Computed values

* Cd$_2$ZnTe$_3$ [Cc, no. 9], (010) surface plane, 6.7 Å film: HSE06 E$_{vac}$ − E$_{CBM}$ 3.42 eV
* Ba$_2$Sr$_2$Zn, slab cut parallel to the (001) plane, about 13 Å thick (on the ordered crystal's own axes), with La for the outermost Sr: PBEsol nearest-neighbor distance averaged over all atoms 3.591 Å, vertical distance between the top and bottom atoms 8.695 Å, first-neighbor distance from a substitutional site to the film's host atoms 3.829 Å
* Rh5NiS8 [I-4m2], neutral S vacancy (next to 4 Rh), 28-atom cell: PBEsol electronic density of states near the Fermi level (within about 0.4 eV) 0.606 states/eV per atom
* SrPd$_2$Al [P6$_3$/mmc, no. 194], (10$\bar{1}$0) surface plane, 7.5 Å film: GAM calculated energy band gap 0.00 eV
* Y$_2$IrRh$_3$Ge$_4$ [P$\bar{4}$m2, no. 115], neutral Ir self-interstitial, 30-atom cell, from the pure elements: r2SCAN-L (remark: doubtful: it includes the strain energy of another functional's geometry) ΔE$_f$ 2.25 eV
* MgCu2In2S5 [Cm]: HSE06 calculated energy band gap 1.30 eV
* Ba$_4$Ga$_3$Ge [Pmm2, no. 25], neutral Ga vacancy (site 1 of 3), 32-atom cell, from the pure elements: PET-MAD-S 1.6 (machine-learned potential) ΔE$_f$ 1.62 eV
* Sr$_2$FeNiO$_6$ [Fm$\bar{3}$m, no. 225], neutral Ni vacancy, 40-atom cell: r2SCAN+rVV10 (remark: doubtful) DOS spin polarization near E$_F$ -40.42 %
* Na$_2$LiRh$_3$S$_6$ [R$\bar{3}$, no. 148]: PBEsol cell volume per atom 16.9 Å3/atom
* BaSr2CaSe4 [P2/m], neutral Ca-on-Sr antisite (site 1 of 2), 32-atom cell: HSE06 calculated widest gap in the density of states around E$_F$ 2.959 eV, calculated ε(lowest unoccupied) − ε(highest occupied) 2.959 eV
* BaMgO2 [Pnma], (001) surface, 12.0 Å film: r2SCAN E$_{vac}$ − E$_{CBM}$ 1.50 eV
* Ta$_2$Nb$_2$C$_3$, slab cut parallel to the (11$\bar{2}$0) plane, about 8 Å thick (on the ordered crystal's own axes), with Ti for the outermost Ta: r2SCAN work function 3.32 eV
* Hf$_2$Zn$_2$Ga [P4/mbm, no. 127], Hg atom occupying a Ga lattice site, 1 in 6: r2SCAN cell parameter a 6.482 Å, cell parameter along the c axis 4.135 Å, doped-site bond distance d$_{avg}$, averaged over the 4 nearest neighbours 2.584 Å, change in average atomic volume 0.905 %
* Al4Se3STe2 [Cm]: PET-OMAD-S+D3(BJ) (machine-learned potential) S-wave velocity of the polycrystalline material 2.255 km/s, elastic Debye temperature θ$_D$ 252.1 K
* Ba$_2$Al$_3$GaO$_8$ [P3, no. 143]: SOGGA11 cell volume per atom 16.0 Å3/atom
* Ag$_2$Ga$_2$SSe$_3$ [P1, no. 1]: MGGAC electronic density of states near the Fermi level (within about 0.4 eV) 0.101 states/eV per atom
* ZrCoGa [P$\bar{6}$2m, no. 189], (10$\bar{1}$0) surface plane, 19.8 Å film: r2SCAN nearest-neighbor distance averaged over all atoms 2.516 Å, slab thickness between the outermost nuclei 18.19 Å, shortest interatomic distance 2.385 Å
* Mg7In2Ga [P3m1], neutral Mg vacancy (next to 3 Ga, 3 In and 8 Mg), 40-atom cell, from the pure elements: SOGGA ΔE$_f$ 0.13 eV
* BaPtZn$_3$ [I4mm, no. 107], neutral Zn vacancy (5-fold site), 25-atom cell: LDA electronic density of states near the Fermi level (within about 0.4 eV) 0.479 states/eV per atom
* BaZnP [C2/m], (100) surface, 11.4 Å film: HSEsol+SOC calculated minimum direct energy gap 1.011 eV
* Zr$_5$NbC$_5$ [C2/m, no. 12]: HSE03 electronic density of states near the Fermi level (within about 0.4 eV) 0.276 states/eV per atom
* GaAl$_6$As$_7$ [R3, no. 146], Se atom occupying an As lattice site (site 1 of 3), 1 in 28: HSE06 (remark: doubtful: it includes the strain energy of another functional's geometry) ΔE$_{sub}$ 0.77 eV
* MgCdZn$_2$Se$_4$ [I$\bar{4}$2m, no. 121], S atom occupying a Se lattice site, 1 in 16: r2SCAN+D4 ΔE$_{sub}$ -0.33 eV
* Y$_3$CuO [Cmcm, no. 63], (100) surface plane, 7.1 Å film: LDA electronic density of states near the Fermi level (within about 0.4 eV) 0.917 states/eV per atom
* Hf$_3$ZrC$_2$Sn$_2$ [P3m1, no. 156], (11$\bar{2}$0) surface plane, 5.0 Å film: r2SCAN (remark: doubtful) electronic density of states near the Fermi level (within about 0.2 eV) 0.572 states/eV per atom
* HfTi$_4$W [Cmmm, no. 65]: PET-MAD-S 1.6 (machine-learned potential) cell volume per atom 18.0 Å3/atom
* L12 Au$_3$Cu, Mn atom occupying a Cu lattice site, 25% Mn: r2SCAN electronic density of states near the Fermi level (within about 0.4 eV) 0.295 states/eV per atom, DOS spin polarization near E$_F$ -10.12 %, total spin magnetic moment of the cell 4.779 μB, largest on-site spin moment 4.468 μB
* TaMoRuCo$_5$ [Amm2, no. 38]: MACE-MPA-0 (machine-learned potential) E$_f$ -0.11 eV/atom
* K3NbO2Se2 [Fmm2]: SCAN calculated energy band gap 3.20 eV
* UAsS [P4/nmm, no. 129]: PBEsol cell volume per atom 19.1 Å3/atom; vs expt.: volume = 20.18 Å³/atom (diffraction)
* FeCo3Ni8 [P-31m]: PBEsol (remark: without LO-TO splitting) top zone-centre optical mode 305 cm⁻¹
* CaPtAuAl$_2$ [P4/nmm, no. 129], (100) surface plane, 6.4 Å film: r2SCAN surface energy σ 1.10 J m⁻²